Calculated properties

Formula & Symmetry & Case & Functional & Result & observed \\
\hline
Zr3Nb3O3N7 & Cm & gap: HSE06, wavelength: 248, period: 100, width: 30, height: 150 & Meep, on r2SCAN with the gap of HSE06 & extinction ratio of the wire grid at 248 nm 42.5 dB; wire-grid transmission for the passed polarisation at 248 nm 43 % & - \\
BaSrHgSn(201) slab & P4/nmm & - & r2SCAN meta-GGA & E$_{surf}$ 0.5 J/m^2 & - \\
Zr$_{9}$O$_{2}$N$_{4}$ & P$\bar{3}$c1 & - & phonons alone in r2SCAN, at 300 K & r2SCAN electron mean free path at 300 K 3.9 nm & - \\
Pd$_{2}$CuZn$_{2}$Al & P2$_{1}$2$_{1}$2$_{1}$ & - & r2SCAN meta-GGA & average volume per atom 14 Å3/atom & - \\
Ag3AsO4 & Pmn21 & - & HSE06 hybrid DFT & calculated smallest valence-to-conduction band separation at the same k-point 1.57 eV; density 6.14 g/cm³; E$_{hull}$ (compound itself excluded from the hull) 8 meV per atom & Ag3AsO4 (P-43n): band gap = 1.55 eV (powder, diffuse reflectance); Ag3AsO4 (phase not stated): density = 6.657 g/cm³ (298 K, cubic) \\
ZrN & R-3m & - & r2SCAN+rVV10 & formation enthalpy -2.0 eV/atom & ZrN (Fm-3m): formation enthalpy = -355.28 kJ/mol (298 K) \\
Mg3MnO4 & Pm-3m & - & r2SCAN+U & formation enthalpy -2.7 eV/atom & - \\
HfNbN2 & R-3m & (10-14) surface & r2SCAN meta-GGA & E$_{surf}$ 1.4 J/m^2 & - \\